MnCoPt$_{3}$Fe$_{3}$ (P$\bar{4}$m2) by PBE => density of states within about 0.2 eV of the Fermi level 0.701 states/eV per atom, spin polarisation near the Fermi level -33.65 %, largest spin moment on one atom 3.530 μB
cubic diamond (C) by r2SCAN => volume 5.6 Å³/atom; vs observed: volume = 5.67 Å³/atom (293 K, diffraction)
Li8PbO6 (R-3), -3% biaxial strain in the (11-20) plane by HSE06@PBE => theoretical smallest direct gap 4.412 eV
PbY$_{2}$ZrO$_{6}$ (R32) by rSCAN => theoretical smallest direct gap 2.274 eV
LaScSe8Ta2 (Cm, no. 8) by MACE-MPA-0 (machine-learned potential) => energy of formation -1.01 eV/atom
monoclinic HfO$_{2}$ (P2$_{1}$/c), [100] axis strained uniaxially by +3% by PBE => energy relative to the unstrained cell 7.790 meV/atom, uniaxial stress, positive in tension 7.320 GPa
HfWO$_{5}$ (I4mm) by HSE06 => theoretical band gap 2.94 eV
ScFeO$_{3}$ (R3c) by PET-OMat-S (machine-learned potential) => elastic constant C44 78.01 GPa, Poisson's ratio (Hill average) 0.305, longitudinal speed of sound in a polycrystal 7.862 km/s, transverse speed of sound in a polycrystal 4.163 km/s, elastic Debye temperature 618.5 K
Ta$_{3}$SbO$_{10}$ (P4mm) by HSE06 => theoretical smallest direct gap 3.123 eV
GeBiSbTe4, sheet, +2% biaxial strain in its plane by PBE (remark: doubtful) => ionization energy 4.76 eV
Zr$_{2}$AgC (P6$_{3}$/mmc) by PET-OMat-S (machine-learned potential) => shear modulus (Hill average) 44.77 GPa, Young's modulus (Hill average) 118.2 GPa, elastic constant C11 196.8 GPa, elastic constant C12 75.99 GPa, elastic constant C13 71.24 GPa, elastic constant C33 162.9 GPa
Mn3Pd3AsP2 (P-62m) by PBE => net moment 1.24 μB/atom
WTiO4 (Pmn21) by r2SCAN (remark: doubtful: the average over energy may be far from the value at the Fermi level itself, and can even change the other way) => density of states within about 0.4 eV of the Fermi level 0.387 states/eV per atom
ordered SbTe$_{0.5}$Se$_{0.5}$ (P3m1) by r2SCAN (remark: doubtful: the gap is so narrow that the bands may be crossed or inverted) => theoretical band gap 0.06 eV
Pb2ZrHfO6 (P4mm) by PBE (remark: without LO-TO splitting) => top optical phonon 756 cm-1
Pt$_{3}$SSe$_{5}$ (P3m1) by rVV10 => density of states within about 0.2 eV of the Fermi level 0.203 states/eV per atom
Tl$_{2}$SnCl$_{6}$ (Fm$\bar{3}$m) by PBEsol0 => theoretical smallest direct gap 4.406 eV
ZnN2H4Te (P21) by PET-OMAD-S (machine-learned potential) => volume 12.8 Å³/atom; vs observed: volume = 13.15 Å³/atom (293 K, diffraction)
CrNbO$_{4}$ (I$\bar{4}$m2), +1% (001) biaxial strain by r2SCAN => volume 12.1 Å³/atom
KLaTi$_{2}$O$_{6}$ (P4/mmm), -1.5% (100) biaxial strain by LDA => volume 11.3 Å³/atom
HfNbTi$_{2}$O$_{8}$ (Cmm2) by LDA => largest spin moment on one atom 0.000 μB
Bi$_{2}$Te$_{3}$ (R$\bar{3}$m), -2.25% (0001) biaxial strain, out-of-plane dimension fixed by GFN1-xTB (tight binding) => energy relative to the unstrained cell 14.40 meV/atom, mean in-plane stress, positive in tension -3.660 GPa
ordered AlSe$_{0.5}$S$_{0.5}$ (P$\bar{6}$m2), -1.2% (0001) biaxial strain by PET-OMAD-S+D3(BJ) (machine-learned potential) => energy relative to the unstrained cell 2.501 meV/atom, mean in-plane stress, positive in tension -1.563 GPa
ordered Mg$_{1.5}$Zn$_{0.5}$SnO$_{4}$ (R$\bar{3}$m) by PBEsol => lattice constant a 6.093 Å, lattice constant c 14.84 Å, density 5.261 g/cm³, mean distance to the nearest neighbour 2.007 Å, shortest distance from O to its first shell of neighbours 1.974 Å, longest distance from O to its first shell of neighbours 2.100 Å
LaAl$_{2}$C (P6$_{2}$22), lattice parameters set to LaAl$_{2}$B values by PBE => mean distance to the nearest neighbour 2.418 Å, mean distance from the C site to its 4 nearest neighbours 2.182 Å
CsLiTa2O6 (P4/mmm), on the lattice of RbLiTa2O6 by PBEsol (remark: without LO-TO splitting) => top optical phonon 889 cm-1
HfSSe (P3m1), [1$\bar{1}$00] axis strained uniaxially by +1.5% by LDA => volume 22.1 Å³/atom
Mg$_{7}$SeTe$_{6}$ (R$\bar{3}$m) by PBE => mean electron mass 0.22 m_e
Cu$_{2}$TlSe$_{2}$ (I4/mmm) by SevenNet-l3i5 (machine-learned potential) => volume 21.6 Å³/atom
wurtzite InN (P63mc) by SevenNet-l3i5 (machine-learned potential) => bulk modulus 126 GPa; vs observed: bulk modulus = 125 GPa (wurtzite, X-ray diffraction)
SbP4TaO10 (Pc), -1.5% biaxial strain in the (010) plane by PBE => mean electron mass 2.01 m_e
Ir$_{2}$PtNiSi$_{4}$ (Pm), [100] axis strained uniaxially by +1.2% by RPBE => theoretical band gap 0.00 eV